DFT results

crystal	space group	system	theory	result	experimental value
ZrZnLi2O4	I-4m2	neutral O vacancy	r2SCAN meta-GGA	vacancy-induced change in total magnetic moment 0.00 μ_B	-
CdBiSbO6	P312	-	r2SCAN meta-GGA	rigidity modulus 46 GPa; modulus of elasticity in tension 122 GPa	-
Sc15K7S18	P31m	-	r2SCAN+rVV10	calculated density 2.56 g/cc; E_compound − E_competing phases 50 meV/atom; atomisation energy per atom 4.99 eV atom⁻¹; density of states at the Fermi level 0.46 per eV per atom	-
alpha-mercuric chromate	-	-	r2SCAN meta-GGA	net magnetization 0.00 μB/atom	-
ZnAgLiSiO4	Pc	-	r2SCAN meta-GGA	cell volume per atom 11.5 Å³ per atom	-
Ca4As2O	I-42d	-	r2SCAN+rVV10	ΔH_f -1.77 eV atom⁻¹	-
PdIr2	P-3m1	-	DFT-LDA	calculated density 19.52 g/cc; E_compound − E_competing phases 15 meV/atom; density of states at the Fermi level 1.18 per eV per atom	-
AgMg2GaSe4	Pmn21	-	the study of doping limits (r2SCAN, against HSE06's band edges)	p-type doping limit relative to the valence band maximum 0.71 eV; n-type pinning energy below the CBM 0.55 eV; lower of the n-type and p-type doping limits 0.55 eV	-
PtK3O4(111) surface	P4/mmm	-	r2SCAN meta-GGA	E_surf 0.27 J m⁻²	-
Au2MoTi2	I4/mmm	-	r2SCAN meta-GGA	cell volume per atom 16.4 Å³ per atom	-
BaSrNdAlSe5	Fmmm	-	r2SCAN meta-GGA	calculated density 5.35 g/cc; E_compound − E_competing phases 47 meV/atom	-
ScNdGe(001) surface	I4/mmm	-	r2SCAN meta-GGA	E_surf 0.76 J m⁻²	-
V2InO5(010) surface	Cmcm	-	r2SCAN meta-GGA	vacuum work function 4.66 eV	-
spinel zinc gallate	Fd-3m	-	r2SCAN+rVV10, averaged at 300 K	average effective mass of holes 2.05 m₀	-
WZr3Sc4N8	R-3m	-	DFT (PBEsol)	bulk modulus K 254 GPa	-
Ru2Tl2O7 pyrochlore(331) surface	-	-	r2SCAN meta-GGA	E_surf 1.02 J m⁻²	-
AlFe2B2	Cmmm	-	r2SCAN meta-GGA	net magnetization 0.60 μB/atom	net moment = 0.48 μB/atom (at 2 K, by magnetometry, on a single crystal)
NiZr3	Cmcm	-	r2SCAN meta-GGA	rigidity modulus 32 GPa; modulus of elasticity in tension 88 GPa	-
Sn15Zn16TeO48	R3	-	r2SCANh	calculated band gap 2.23 eV	-
BeSiP2	Cmmm	-	r2SCAN meta-GGA	rigidity modulus 52 GPa; modulus of elasticity in tension 132 GPa	-
Ga2RhCo	P4/mmm	-	r2SCAN meta-GGA	largest site-resolved magnetic moment 0.81 μ_B; μ_0M 0.00 T; magnitude of the spin polarisation of the Fermi-level density of states 0.00 %; energy gain of the FM state over the most stable alternative spin configuration -10 meV per magnetic atom	-
FeCrO5P	Pnnm	-	r2SCAN+U	ΔH_f -2.23 eV atom⁻¹	-
In4Sr2BaSe5	P-3m1	-	r2SCAN+rVV10	ΔH_f -1.36 eV atom⁻¹	-
Ru4ScGe2	P42/mnm	He interstitial	DFT (PBEsol)	E_b of one added He atom -2.24 eV; effective volume of one added helium atom 5.1 Å³; M_tot(host cell + one He atom) − M_tot(host cell) 0.00 μ_B	-
Cu4MgSc5(111) surface	P4/m	-	r2SCAN meta-GGA	vacuum work function 3.62 eV	-
Ba6Ti4O15	P4/nmm	-	HSE06 hybrid DFT	calculated band gap 3.15 eV	-
CuGaSi2O6	C2/c	(100) surface	r2SCAN meta-GGA	E_surf 0.89 J m⁻²	-
Pt4Co4Fe	C2/m	-	r2SCAN meta-GGA	cell volume per atom 13.3 Å³ per atom	-
SnMg2Te3	P63/mmc	-	r2SCAN+rVV10	cell volume per atom 28.3 Å³ per atom	-
Mg4BeGa6Al4Te20	C2	-	derived from HSE06, and from the study of doping limits (r2SCAN, against HSE06's band edges)	separation of the n-type and p-type Fermi-level pinning energies 0.70 eV	-
Ba3In3Ge2TaO14	P3	-	HSE06 hybrid DFT	cell volume per atom 15.8 Å³ per atom	-
Fe2Nb(210) surface	Fd-3m	-	r2SCAN meta-GGA	vacuum work function 3.93 eV	-